Simulation summary

## Rb₂PtI₂Br₄ (#139)
r2SCAN+rVV10 results
enthalpy of formation: -1.09 eV/atom

## CoCr₂Br₆ (#58)
r2SCAN+U+rVV10 results
largest site-resolved magnetic moment: 3.56 μ_B
Js: 0.25 T
FM stabilisation energy against the most favourable competing order: -24.5 meV per magnetic atom

## ZnSc2Se4 (Fd-3m)
r2SCAN+rVV10 results
enthalpy of formation: -1.63 eV/atom

## MgB₂Te₂Cl₂ (#156)
r2SCAN+rVV10 results
mean atomic volume: 21.5 Å3/atom

## FeVF₆ (#148)
DFT-r2SCAN results
FM stabilisation energy against the most favourable competing order: 32 meV per magnetic atom

## AgCrTiSe₄ (#46)
DFT-r2SCAN results
crystallographic density Dx: 5.55 g/cm3
decomposition energy (negative if stable): 12 meV/atom
cohesive energy (E_coh): 3.90 eV/atom

## LuTaO₄ (#88)
DFT-r2SCAN results
crystallographic density Dx: 9.80 g/cm3
decomposition energy (negative if stable): 14 meV/atom
cohesive energy (E_coh): 7.45 eV/atom
measured: LuTaO4 (phase not stated): density 9.75 g/cm³

## RbNaPbF₆ (#149)
DFT-r2SCAN results
enthalpy of formation: -2.59 eV/atom

## GdNb₂BeB₅ (#194)
DFT-r2SCAN results
enthalpy of formation: -0.73 eV/atom

## Mg₂MnO₄ (#91)
r2SCAN+U results
mean atomic volume: 10.2 Å3/atom

## Li₁₃Co₆RuO₂₀ (#3)
r2SCAN+U results
enthalpy of formation: -1.71 eV/atom

## Cs₂ThF₆ (#225)
r2SCAN+rVV10 results
shear modulus G: 3 GPa
modulus of elasticity: 9 GPa

## Cs₃CuAu₂Sb₂ (#12)
r2SCAN+rVV10 results
total magnetic moment per atom: 0.00 μB/atom

## TiMn₂Ni₃Sb₃ (#44)
DFT-r2SCAN results
total magnetic moment per atom: 1.00 μB/atom

## Ba₄MgSb₂Te₂ (#115)
DFT-HSE06 results
mean atomic volume: 40.3 Å3/atom

## CsGeIBr₂ (#123)
r2SCAN+rVV10 results
mean atomic volume: 35.6 Å3/atom

## GdSBr (P21/c)
DFT-r2SCAN results
largest site-resolved magnetic moment: 6.97 μ_B
Js: 0.00 T
FM stabilisation energy against the most favourable competing order: -1 meV per magnetic atom

## Sc₅Pd₄Si₆ (#71)
DFT-PBE results
crystallographic density Dx: 5.40 g/cm3
decomposition energy (negative if stable): -53 meV/atom
cohesive energy (E_coh): 5.15 eV/atom
total density of states (TDOS) at EF: 0.32 per eV per atom

## WO2Cl2 (Fmm2)
DFT-r2SCAN results
calculated smallest valence-to-conduction band separation at the same k-point: 2.94 eV
measured: WO2Cl2 (Cc): band gap 2.8 eV (UV-vis diffuse reflectance)

## Nb₂Co₂In (#127)
DFT-r2SCAN results
bulk modulus: 172 GPa

## inverse spinel Fe₂TiO₄ (#74)
r2SCAN+U results
largest site-resolved magnetic moment: 3.44 μ_B
Js: 0.00 T
FM stabilisation energy against the most favourable competing order: -30 meV per magnetic atom
measured: Fe2TiO4 (phase not stated): ordered moment 4.2 μB (for Fe, 4.2 K); Fe2TiO4 (ulvöspinel, Fd-3m): saturation moment per atom 0.029 μB (in a saturating field, approximate; weak net moment of a nominal antiferromagnet)

## BaHgBr2 (Fm-3m)
DFT-HSE06 results
calculated smallest valence-to-conduction band separation at the same k-point: 3.62 eV

## CsSbS₂ (#14)
r2SCAN+rVV10 results
crystallographic density Dx: 4.12 g/cm3
decomposition energy (negative if stable): -24 meV/atom
cohesive energy (E_coh): 3.32 eV/atom

## wurtzite GaP (#186)
GW (G0W0@r2SCAN) results
calculated bandgap energy: 2.32 eV
measured: GaP (P63mc): band gap 2.19 eV (nanostructure, film, 10 K, photoluminescence excitation)

## LiMnF₃ (#70)
DFT-r2SCAN results
enthalpy of formation: -2.95 eV/atom

## GdRhC6 (P6/mmm)
DFT-r2SCAN results
enthalpy of formation: -0.17 eV/atom

## rock-salt LiF
DFT-PBE results
mean atomic volume: 8.4 Å3/atom
measured: volume 8.17 Å³/atom (diffraction)

## Rb2WCl6 (I4/mmm)
r2SCAN+U+rVV10 results
mean atomic volume: 27.2 Å3/atom
measured: Rb2WCl6 (Fm-3m): volume 27.42 Å³/atom (293 K, diffraction)

## HfTi₈C (#65)
DFT-r2SCAN results
enthalpy of formation: -0.17 eV/atom

## spinel CdAl₂O₄
DFT-PBE results
total magnetic moment per atom: 0.00 μB/atom

## Sc(SO₄)Br (#15), gap: HSE06, wavelength: 589, thickness: 500
r2SCAN+rVV10 with independent particles and HSE06's gap, where absorption reaches 1 per μm results
threshold energy hν for an absorption coefficient of 1 per micron: 5.08 eV

## USeS (#62)
DFT-r2SCAN results
enthalpy of formation: -1.73 eV/atom